PBEsol run on Zr₂HfSi₃N₈ (Pm) finished: average volume per atom = 13 Å³/atom
PBE run on In₃CuNi₂ (Cmmm) finished: average volume per atom = 18 Å³/atom
PBEsol run on Mn2FeCo (Immm) finished: average volume per atom = 11 Å³/atom
PBE run on Sn₂HfCdAu₂ (R3m) finished: average volume per atom = 24 Å³/atom
PBEsol run on Ni2B (I4/mcm) finished: average volume per atom = 8 Å³/atom; vs measured: volume 8.82 Å³/atom (diffraction)
PBE run on SiGe (Pmma) finished: average volume per atom = 22 Å³/atom
r2SCAN run on Hf₂ZrCN₂ (C2) finished: average volume per atom = 12 Å³/atom
PBE run on In₄As₃N (P-43m) finished: average volume per atom = 26 Å³/atom
MACE-MPA-0 (machine-learned potential) run on corundum-type dititanium trioxide (R-3c) finished: average volume per atom = 11 Å³/atom; vs measured: volume 10.44 Å³/atom (diffraction)
PBEsol run on Ga₃TiO₆ (R3) finished: average volume per atom = 10 Å³/atom
PBEsol run on stolzite (lead tungsten oxide) finished: average volume per atom = 15 Å³/atom; vs measured: volume 14.87 Å³/atom (1 K, diffraction)
PBEsol+U run on ZrTiSr₂O₆ (P4/mcc) finished: average volume per atom = 13 Å³/atom
PBE run on NaCl-type gallium monoarsenide finished: average volume per atom = 20 Å³/atom; vs measured: GaAs (F-43m): volume 22.59 Å³/atom (diffraction)
r2SCAN+D4 run on bismuth tellurium iodide (P6₃mc) finished: average volume per atom = 39 Å³/atom
PBEsol run on Ta₂W (Fmmm) finished: average volume per atom = 17 Å³/atom
PBE run on Cd₃SSeTe (Imm2) finished: average volume per atom = 31 Å³/atom
PBE+D3(BJ) run on rock-salt strontium monoxide (Fm-3m) finished: average volume per atom = 17 Å³/atom; vs measured: volume 17.18 Å³/atom (diffraction)
MACE-MPA-0 (machine-learned potential) run on SnCeBa₂O₆ (P4/mmm) finished: average volume per atom = 16 Å³/atom
PBEsol run on C40 NbSi2 (P6422) finished: average volume per atom = 14 Å³/atom; vs measured: volume 14.60 Å³/atom (diffraction)
MACE-MPA-0 (machine-learned potential) run on lithium hydride (Fm-3m) finished: average volume per atom = 8 Å³/atom; vs measured: volume 8.16 Å³/atom (diffraction)
PBEsol run on SnZr₂GeSi₂N₈ (Pm) finished: average volume per atom = 14 Å³/atom
LDA run on Ti₂CaPbO₆ (I-42m) finished: average volume per atom = 11 Å³/atom
r2SCAN+rVV10 run on Ir₂CoSi₆ (Immm) finished: average volume per atom = 14 Å³/atom
PBEsol run on NbSbO₅ (Cmc2₁) finished: average volume per atom = 14 Å³/atom
PET-OMat-S (machine-learned potential) run on rock-salt columbium carbide (Fm-3m) finished: average volume per atom = 11 Å³/atom; vs measured: volume 11.16 Å³/atom (diffraction)
AM05 run on β-mercury(II) sulfide finished: average volume per atom = 26 Å³/atom; vs measured: volume 25.05 Å³/atom (diffraction)
MACE-MPA-0 (machine-learned potential) run on Cr₃Ag₂S₆Te (P-62m) finished: average volume per atom = 18 Å³/atom
PBEsol run on Al₂InScO₆ (R3) finished: average volume per atom = 10 Å³/atom
PBE+rVV10L run on 3R-moly disulfide (R3m) finished: average volume per atom = 18 Å³/atom; vs measured: volume 17.73 Å³/atom (diffraction)
PBEsol run on GaIrLi₂ (F-43m) finished: average volume per atom = 13 Å³/atom; vs measured: GaIrLi2 (Fm-3m): volume 13.77 Å³/atom (diffraction)
PBEsol run on indium metal (I4/mmm) finished: average volume per atom = 26 Å³/atom; vs measured: volume 26.14 Å³/atom (diffraction)
PET-OMAD-S (machine-learned potential) run on GaAlCdS₄ (I-4) finished: average volume per atom = 22 Å³/atom